{"formula": "FeNiZn₂", "sg": "No. 123", "case": "(110) surface plane, 5.5 Å film", "xc": "DFT (r2SCAN)", "net moment [μB per atom]": 0.64}
{"formula": "Cu₂CdGeTe₄", "sg": "No. 121", "xc": "r2SCAN0", "remark": "doubtful", "calculated widest gap near the Fermi level [eV]": 1.410}
{"formula": "Y5PtSe4", "sg": "I4/mmm", "case": "(100) surface, 6.0 Å film", "xc": "hybrid DFT (HSE06)", "calculated band gap [eV]": 0.00}
{"formula": "NbV₅W₄", "sg": "No. 123", "case": "(110) surface plane, 8.6 Å film", "xc": "DFT (r2SCAN)", "mean distance to the nearest neighbour [Å]": 2.582, "distance between the film's outermost nuclei [Å]": 6.495, "shortest distance between two atoms [Å]": 2.530}
{"formula": "CrNi₂", "sg": "No. 139", "case": "(001) surface plane, 10.7 Å film", "xc": "DFT (r2SCAN)", "surface energy [J/m²]": 2.50}
{"formula": "Ba₂Al", "sg": "No. 189", "xc": "hybrid DFT (HSE06)", "density of states within about 0.2 eV of the Fermi level [states/eV per atom]": 0.986}
{"formula": "RbK₂PtO₄", "sg": "No. 119", "case": "(100) surface plane, 6.3 Å film", "xc": "hybrid DFT (HSE06)", "density of states within about 0.2 eV of the Fermi level [states/eV per atom]": 0.679}
{"formula": "InCu₃O₂", "sg": "No. 64", "case": "(110) surface plane, 11.4 Å film", "xc": "DFT (r2SCAN)", "surface energy [J/m²]": 0.61}
{"formula": "β-cristobalite silica", "sg": "No. 122", "case": "Bi_{Si}, 25% Bi", "xc": "DFT (r2SCAN)", "net spin moment of the cell [μB]": 1, "largest spin moment on one atom [μB]": 0.306}
{"formula": "ZnVO₃", "sg": "No. 2", "case": "(001) surface plane, 15.0 Å film", "xc": "r2SCAN+rVV10", "largest spin moment on one atom [μB]": 0.803}
{"formula": "Ag₁₅In₄Bi", "sg": "No. 123", "case": "neutral V_{In} (site 1 of 2), 40-atom cell", "xc": "DFT (r2SCAN)", "density of states within about 0.4 eV of the Fermi level [states/eV per atom]": 0.295}
{"formula": "CsIBrF", "sg": "No. 139", "xc": "HISS", "remark": "doubtful: it includes the strain energy of another functional's geometry", "energy of mixing from CsI2F and CsBr2F in the P4/mmm structure [meV/atom]": -14.76}
{"formula": "Nb₂MoSe₄Te₂", "sg": "No. 156", "case": "Ta_{Nb} (site 2 of 2), 12.5% Ta", "xc": "r2SCAN+rVV10", "remark": "doubtful: a missing or small moment may come from starting with too little spin, or none", "spin polarisation near the Fermi level [%]": -3.06, "net spin moment of the cell [μB]": 0.724, "largest spin moment on one atom [μB]": 0.140}
{"formula": "TeSe₂", "sg": "No. 12", "xc": "r2SCAN+D3(BJ)", "calculated band gap [eV]": 0.43}
{"formula": "PtNi₂CuAl₄", "sg": "No. 99", "case": "(110) surface plane, 8.2 Å film", "xc": "r2SCAN+rVV10", "surface energy [J/m²]": 1.65}
{"formula": "Hf2AsP", "sg": "P63/mmc", "case": "(11-20) surface, 5.5 Å film", "xc": "DFT-LDA", "density of states within about 0.2 eV of the Fermi level [states/eV per atom]": 0.424}
{"formula": "ScTiO", "sg": "No. 129", "case": "(110) surface plane, 8.9 Å film", "xc": "DFT (PBEsol)", "surface energy [J/m²]": 1.52}
{"formula": "SrPd₄Al₈", "sg": "No. 12", "case": "neutral Pd_{Al} (10-fold site), 26-atom cell, from the pure elements", "xc": "r2SCAN+rVV10+SOC", "defect formation energy [eV]": -0.13}
{"formula": "Ti4FeRh", "sg": "P4/mmm", "xc": "PET-OMat-S (machine-learned potential)", "lowest optical phonon at the zone centre (negative if imaginary) [cm⁻¹]": 104.9}
{"formula": "gadolinium tritelluride", "sg": "No. 63", "case": "two-dimensional structure, 2 layers", "xc": "rVV10", "net moment [μB per atom]": 1.75}
{"formula": "FeCoPt", "sg": "No. 107", "xc": "DFT (PBEsol)", "net moment [μB per atom]": 1.56}
{"formula": "Y₅FeTe₄", "sg": "No. 87", "xc": "hybrid DFT (HSE06)", "volume [Å³ per atom]": 28.2}
{"formula": "ScRhIn₅", "sg": "No. 123", "case": "Nb_{Sc}, 1 in 4", "xc": "PET-OMAD-S (machine-learned potential)", "substitution energy [eV]": 1.89}
{"formula": "ordered Ga₀.₅Al₀.₅Se", "case": "Bi_{Se} (next to 3 Ga) in a sheet, 5.56% Bi", "xc": "DFT (r2SCAN)", "calculated widest gap near the Fermi level [eV]": 1.693, "calculated gap between filled and empty levels [eV]": 0.000}
{"formula": "In₄AlPSb₄", "sg": "No. 44", "case": "(100) surface plane, 6.7 Å film", "xc": "DFT (PBEsol)", "ionization potential [eV]": 4.83}
{"formula": "VMn2Al5", "sg": "I4/mmm", "case": "(100) surface, 7.6 Å film", "xc": "DFT (r2SCAN)", "remark": "doubtful: it includes the strain energy of another functional's geometry", "surface energy [J/m²]": 1.75}
{"formula": "SrMg₂O₃", "sg": "No. 71", "case": "(100) surface plane, 8.3 Å film", "xc": "hybrid DFT (HSE06)", "calculated band gap [eV]": 3.14}
{"formula": "Cu₂HfS₃", "sg": "No. 11", "case": "(010) surface plane, 9.1 Å film", "xc": "r2SCAN+D3(BJ)", "electron affinity [eV]": 4.72}
{"formula": "Rb₂AgPS₄", "sg": "No. 2", "case": "neutral V_{Rb} (7-fold site), 32-atom cell", "xc": "hybrid DFT (HSE06)", "calculated widest gap near the Fermi level [eV]": 3.287, "calculated gap between filled and empty levels [eV]": 0.000, "lab value": "undoped Rb2AgPS4 (P-1): band gap = 2.6 eV (298 K, diffuse reflectance)"}
{"formula": "CsLiCd₃O₄", "sg": "No. 8", "xc": "DFT (r2SCAN)", "bulk modulus [GPa]": 76}
{"formula": "orthorhombic rhodium germanide", "case": "(001) surface plane, 12.9 Å film", "xc": "WC", "work function [eV]": 4.55}
{"formula": "CaSc₂Pt₃", "sg": "No. 123", "case": "(101) surface plane, 12.4 Å film", "xc": "MS-B86bl", "remark": "doubtful: it includes the strain energy of another functional's geometry", "surface energy [J/m²]": 1.57}